BaNi₃Li₂ (P6/mmm, #191); PBEsol; bulk modulus B 64 GPa
TaW₄ (R3̄m, #166); PBEsol; lowest optical phonon frequency at Γ (imaginary shown as negative) 165.5 cm-1
RhPt₅ (C2/m, #12); PBEsol; Debye characteristic temperature from elastic data 281.5 K
SiC (I212121), +0.5% biaxial strain in the (001) plane; PBEsol; energy difference ΔE with respect to the unstrained lattice 0.485 meV atom⁻¹; average in-plane normal stress (+ tensile, − compressive) 1.486 GPa
Zn₂SiO₄ phase III, ε_biax = -1% in the (010) plane; r2SCAN; lattice constant a 10.18 angstrom; unit-cell parameter b 6.719 angstrom; c 5.014 angstrom; density ρ 4.318 g/cm³; nearest-neighbor distance averaged over all atoms 1.721 angstrom; distance from oxygen to the closest atom in its first coordination shell 1.626 angstrom; vs observed: Zn2SiO4 (Pnma): a = 10.29, b = 6.671, c = 5.069 Å (synchrotron powder XRD, on the paper's own axes); unstrained Zn2SiO4 (willemite, R-3): density = 4 g/cm³
AuSe (C2/m, #12); rVV10; density of electronic states g(E) within roughly 0.4 eV on either side of the Fermi level 0.161 states/eV per atom
Sr₂IrRuFe₂Sn₄ (C222, #21), same cell size and shape as Sr₂IrRuFe₂Ge₄; PBEsol; magnetization M 0.25 μB/atom
NbWMoS₆ (Cm, #8); LDA (remark: doubtful: it includes the strain energy of another functional's geometry); ΔHf -1.10 eV/atom
Sn2Pb2CGe3 (Pmm2); LDA; lowest optical phonon frequency at Γ (imaginary shown as negative) 36.20 cm-1
Ta₄V₃ (P6/mmm, #191); v2-sregTM; density of electronic states g(E) within roughly 0.4 eV on either side of the Fermi level 1.024 states/eV per atom
Rb2PtTe2 (Immm); MGGAC; calculated Eg^dir 2.083 eV
Sn₃Ge₇ (R3m, #160); HSE06; density of electronic states g(E) within roughly 0.2 eV on either side of the Fermi level 0.055 states/eV per atom
ScYS₃ (R3c, #161); BLYP; electron band mass 1.22 m_0
CdIn₂SnO₆ (R3, #146), under uniaxial strain of -1.5% in the [11̄00] direction; PBEsol; energy difference ΔE with respect to the unstrained lattice 1.536 meV atom⁻¹; uniaxial normal stress (compression negative) -2.541 GPa
InGaAl₂Sb₄ (P3m1, #156); PET-MAD-S 1.6 (machine-learned potential); average volume per atom 30.7 Å^3/atom
NbNi2 (Cmcm); r2SCAN; lattice constant a 7.802 angstrom; unit-cell parameter b 4.489 angstrom; c 4.445 angstrom; density ρ 8.972 g/cm³; nearest-neighbor distance averaged over all atoms 2.532 angstrom
PdAuCuZn (Pmmm, #47); rev-vdW-DF2; density of electronic states g(E) within roughly 0.2 eV on either side of the Fermi level 0.199 states/eV per atom; average electron speed at the Fermi level 6.952 10⁵ m/s
RhCuAl₂ (P6₃mc, #186); r2SCAN; ΔHf -0.59 eV/atom
LiScS₂ (P3̄m1, #164); HSE06; calculated band gap Eg 2.40 eV
TiAg2 (I4/mmm); OFR2; density of electronic states g(E) within roughly 0.2 eV on either side of the Fermi level 0.477 states/eV per atom; average electron speed at the Fermi level 3.493 10⁵ m/s; degree of spin polarisation around EF 35.35 %; highest spin moment of any atom 0.512 μB
MgSnF6 (Fm-3m), at 8 GPa; r2SCAN; εs 4.6
B4NP2As (Pm); HSE06 (remark: doubtful); electron band mass 0.50 m_0
RbKAuP (Ama2, #40); BEEF-vdW; average volume per atom 31.7 Å^3/atom
Gd₃ZrO (P4̄m2, #115), under uniaxial strain of -4.5% in the [001] direction; r2SCAN+SOC; calculated band gap Eg 0.00 eV
Cu₄SnSiS₆ (Cm, #8), ε_biax = -1.2% in the (001) plane; GW (G₀W₀@PBEsol); calculated Eg^dir 1.002 eV; vs observed: unstrained Cu2Sn0.5Si0.5S3 (alloy, Cc): band gap = 1.4 eV
MgCd2Zn3S6 (P3m1); mBEEF; hole eff. mass (directional harmonic avg.) 0.667 m_0
BaSrPt₂Ge₆ (Amm2, #38), -1.5% [001] uniaxial strain, lateral dimensions fixed; PET-MAD-S 1.6 (machine-learned potential) (remark: without LO-TO splitting); highest Γ-point phonon frequency 221 cm-1
Zr₂CoRh (P4/mmm, #123); r2SCAN; average volume per atom 17.1 Å^3/atom
In₂Si (I4/mcm, #140); r2SCAN+D3(BJ)-ATM; density of electronic states g(E) within roughly 0.2 eV on either side of the Fermi level 0.377 states/eV per atom
YLu₃Co₄C₄ (I4̄2m, #121); PBEsol; ΔHf -0.37 eV/atom
HgZn₄Te₄S (I4̄, #82); PET-OMAD-S (machine-learned potential); bulk modulus B 50 GPa
LaAgZn₂ (F4̄3m, #216); r2SCAN; density of electronic states g(E) within roughly 0.2 eV on either side of the Fermi level 0.426 states/eV per atom; average electron speed at the Fermi level 5.136 10⁵ m/s; Drude ħω_p (rms average over x, y and z) 3.799 eV; (ρλ)_avg over directions 19.61 10⁻¹⁶ Ω m²